| formula | space group | case | theory | remark | volume [Å3/atom] | experiment |
|---|---|---|---|---|---|---|
| rhombohedral CdV2GeO6 | R3 | - | SevenNet-l3i5 (machine-learned potential) | - | 12.3 | - |
| monoclinic CdZn3S3Se | Pm | +1.5% biaxial strain parallel to (001) | Stillinger-Weber (force field) | - | 22.2 | - |
| trigonal HfZrTiO6 | P3m1 | - | DFT (r2SCAN) | - | 10.3 | - |
| orthorhombic GeTi3O8 | Cmmm | - | PET-OMAD-S (machine-learned potential) | - | 10.1 | - |
| monoclinic MnHgSe2 | Cm | - | SevenNet-0+D3(BJ) (machine-learned potential) | - | 27.1 | - |
| tetragonal Au2ZnGeS4 | I-42m | - | DFT-PBEsol | - | 20.7 | - |
| tetragonal Fe2Co2Ni3 | I4mm | - | EAM (force field) | - | 11.2 | - |
| KTaO3 | Pm-3m | - | PET-OMat-S (machine-learned potential) | - | 13.1 | volume 12.69 Å³/atom (298 K, diffraction) |
| trigonal HfSnO4 | P-3m1 | - | optB88-vdW | - | 13.8 | - |
| tetragonal Bi2Sr2MgCu2O8 | I4/mmm | pressure: 6 GPa | PBE+D3(BJ) | - | 13.1 | - |
| monoclinic Au4Ag | C2/m | +0.5% strain applied along the [010] axis | DFT-PBEsol | - | 16.9 | - |
| Fe3Pt4Ni5 | Pmmm | +1.2% uniaxial strain along [001] | MACE-MPA-0 (machine-learned potential) | - | 13.0 | - |
| rhombohedral ZnSnN2 | R3m | - | PBEsol+D3(BJ) | - | 13.5 | - |
| trigonal InGaAs2 | P3m1 | - | PET-OMat-S (machine-learned potential) | - | 26.8 | - |
| rhombohedral ZrTaCSi | R3m | - | DFT-PBEsol | - | 14.8 | - |
| rhombohedral InGaO3 | R32 | R3-type order, 75% pairs of dissimilar atoms | DFT-PBE | - | 11.6 | InGaO3 (P63/mmc): volume 11.42 Å³/atom (diffraction) |
| rhombohedral GeSi3C | R3m | +2.4% biaxial strain parallel to (0001) | GFN1-xTB (tight binding) | - | 18.9 | - |
| KNi2Hg9 | P6/mmm | - | DFT-PBEsol | doubtful: it relaxed to a cell whose proportions differ from the given one's by over 8% | 20.4 | - |
| cubic Co3TlN | Pm-3m | ferromagnetic (111) planes stacked antiferromagnetically | DFT-PBE | - | 11.6 | - |
| monoclinic Pt2Ni2GeSi3 | Pm | - | DFT-PBEsol | - | 13.8 | - |
| rhombohedral Nb5CN4 | R-3m | - | DFT (LDA) | - | 10.5 | - |
| trigonal HgCd7S6Te2 | P3m1 | - | optB88-vdW | - | 28.5 | - |
| rhombohedral LiNbO3 | R3c | pressure: 12 GPa | MACE-MPA-0 (machine-learned potential) | - | 10.1 | LiNbO3 (R3c) at ambient pressure: volume 10.55 Å³/atom (diffraction) |
| cubic IrIn | Pm-3m | +2% biaxial strain parallel to (001) | AM05 | - | 16.6 | - |
| tetragonal TiWO4 | I-4m2 | - | PET-MAD-S 1.6 (machine-learned potential) | - | 11.1 | - |
| vysotskite (PdS) | P42/m | - | MACE-MPA-0 (machine-learned potential) | - | 18.0 | volume 17.07 Å³/atom (diffraction) |
| fcc Ni | - | - | DFT (r2SCAN) | - | 10.5 | volume 10.94 Å³/atom (293 K, diffraction) |
| monoclinic TiPt3Si3Ge | Pm | -2% strain applied along the [010] axis | DFT-PBE | - | 15.9 | - |
| monoclinic WP2 | C2/m | pressure: 6 GPa | PET-OMat-S (machine-learned potential) | - | 14.4 | WP2 (C2/m) at ambient pressure: volume 14.60 Å³/atom (diffraction) |
| hexagonal In4Se3S | P-6m2 | - | r2SCAN+D3(BJ) | - | 28.9 | - |
| orthorhombic TaNbS5 | Pmm2 | - | DFT-PBEsol | - | 26.8 | - |
| rhombohedral MgZn2In2O6 | R3m | - | DFT-PBE | - | 13.4 | - |